First-principles data

Calculations on FrCuAs (C2/m) with TM yield a theoretical band gap Eg of 0.00 eV.
With r²SCAN, we obtain for a neutral O vacancy (next to 1 Fe) in K2TiFeO6 (P4mm) (40-atom cell) a maximum local spin moment of 3.387 μB.
Calculations on SrIn₅ (P6/mmm) with r²SCAN+SOC yield an E_f of -0.31 eV/atom.
With PBEsol, we obtain for the Ti₂NbRu₆Al₃ (10-10) surface (P-3m1) (7.4 Å slab) a DOS within ~0.2 eV of EF of 0.745 states/eV per atom.
Calculations on the Ca₃Ag₂Zn (101) surface (P4/mmm) (3.4 Å slab) with HSE06 yield an E_vac − EF of 3.04 eV.
Calculations on the (101) surface of VPt4 (I4/m) (9.8 Å film) with BEEF-vdW yield a DOS within ~0.2 eV of EF of 1.132 states/eV per atom.
Calculations on PtBiAs (P2₁3) with r²SCAN yield a DOS within ~0.4 eV of EF of 0.222 states/eV per atom.
Calculations on Sn_Y× in Mg₂YSnN (P4/mmm) (30 atoms per supercell, pure elements as reference) with AM05 (remark: doubtful: it includes the strain energy of another functional's geometry) yield a formation enthalpy of 3.80 eV.
Calculations on CsAlTe₂ (I4/mcm) with PET-OMAD-S (machine-learned potential) yield an average volume per atom of 35.6 Å³/atom.
Calculations on Pt_As× (5-fold site) in BaPtAuAs₂ (P4/nmm) (30 atoms per supercell, pure elements as reference) with HSE06 (remark: doubtful: it includes the strain energy of another functional's geometry) yield a formation enthalpy of 1.41 eV.
With r²SCAN, we obtain for the Ta₅Mo (100) surface (C2/m) (19.6 Å slab) an E_vac − EF of 3.80 eV.
With LDA, we obtain for Ca₂CoPt₃Si₄ (P-4m2) a DOS within ~0.4 eV of EF of 0.501 states/eV per atom, a spin polarization P close to the Fermi level of 0.94 % and a maximum local spin moment of 0.456 μB.
With PBEsol+U+SOC, we obtain for BaEuCu₂Ga₄ (Amm2) a magnetic moment of 0.89 μ_B/atom.
Calculations on the Ti₇Sn₄ (10-11) surface (R-3m) (4.8 Å slab) with PBEsol yield a DOS within ~0.2 eV of EF of 1.029 states/eV per atom.
Calculations on Pd_Ta in orthorhombic lanthanum tantalate (dopant: Pd, 25%) with r²SCAN (remark: doubtful: the cells may be in different spin or electronic states, so their differences needn't come from the stated change) yield a maximum local spin moment of 0.555 μB.
With r²SCAN, we obtain for W_Cu in infinite-layer SrCuO₂ (P4/mmm) (1-in-8 replacement) a unit-cell parameter a of 3.968 Å, a unit-cell edge length c of 3.439 Å, an average of the 4 shortest interatomic distances from the doping site of 1.875 Å and a volumetric strain based on volume per atom of 2.890 %.
With r²SCAN+D4+SOC, we obtain for the LiSrZnF₆ (11-20) surface (P312) (7.7 Å slab) a DOS within ~0.2 eV of EF of 0.836 states/eV per atom.
Calculations on Caᵢ× in Ca₂ZnSn (P4/mmm) (32 atoms per supercell, pure elements as reference) with rev-vdW-DF2 (remark: doubtful) yield a formation enthalpy of 1.11 eV.
Calculations on Ba₃Ag₃AuIn₂ (Cm) with r²SCAN yield a theoretical density of 7.086 g/cm³, a nearest-neighbor distance averaged over all atoms of 3.041 Å, a unit-cell parameter a of 12.20 Å, a cell length b of 4.983 Å, a unit-cell edge length c of 9.587 Å and a β (conventional cell) of 110.9 °.
Calculations on Ag₃Cu₂ (P4mm) with r²SCAN+D3(BJ)+SOC (remark: doubtful: it includes the strain energy of another functional's geometry) yield an E_f of 0.07 eV/atom.
With PBEsol, we obtain for the HoFe₂B₂ (100) surface (I4/mmm) (3.6 Å slab) a nearest-neighbor distance averaged over all atoms of 1.991 Å, a slab thickness between the outermost nuclei of 2.806 Å and a shortest interatomic distance d_min of 1.694 Å.
With vdW-DF-cx, we obtain for V_N× (site 3 of 5) in Ga₅AlN₅P (Cm) (36 atoms per supercell, pure elements as reference) (remark: doubtful: it includes the strain energy of another functional's geometry) a formation enthalpy of 2.49 eV.
With r²SCAN+D3(BJ)-ATM, we obtain for Ca₄Zn₃In (I4/mmm) an average volume per atom of 25.0 Å³/atom.
With MS-B86bl, we obtain for the Sc₃NiC₄ (100) surface (Immm) (8.5 Å slab) an E_vac − EF of 3.71 eV.
As measured, CaMgSi (Pnma) has a volume of 22.68 Å³/atom (100 K, diffraction). Calculations on CaMgSi (calcium magnesium silicide) (P4/nmm) with SevenNet-0 (machine-learned potential) yield an average volume per atom of 23.3 Å³/atom.
Calculations on ordered Sc₀.₅In₀.₂₅Al₀.₂₅N (P4/mmm) with r²SCAN+D3(BJ)-ATM yield a me* of 0.34 mₑ.
With HSEsol, we obtain for Mg_Ca in CaCu₂O₄ (I4₁/a) (1-in-4 replacement) a theoretical maximum gap around the Fermi energy of 2.072 eV and a theoretical gap between the highest occupied and lowest unoccupied levels of 2.072 eV.
Calculations on the KAgSe (100) surface (P4/nmm) (13.3 Å slab) with r²SCAN+D3(BJ)-ATM yield a surface energy γ of 0.51 J/m2.
Calculations on the (100) surface of Hg2ZnO3 (Cmc21) (10.5 Å film) with HISS yield a theoretical lowest direct bandgap of 1.971 eV.
Calculations on Heᵢ× in ordered Mg₀.₆₂₅Zn₀.₃₇₅ (P6₃/mcm) (32 atoms per supercell, pure elements as reference) with PET-MAD-S 1.6 (machine-learned potential) yield a formation enthalpy of 1.45 eV.
With SevenNet-0 (machine-learned potential), we obtain for S_O in Hf₃ZrO (Pm-3m) (1-in-8 replacement) a substitution energy of 3.12 eV.
With r²SCAN, we obtain for Zn_Ga in ordered CuIn₀.₅Ga₀.₅Te₂ (I-42m) (1-in-4 replacement) a unit-cell parameter a of 6.117 Å, a unit-cell edge length c of 12.27 Å, an average of the 4 shortest interatomic distances from the doping site of 2.640 Å and a volumetric strain based on volume per atom of -0.347 %.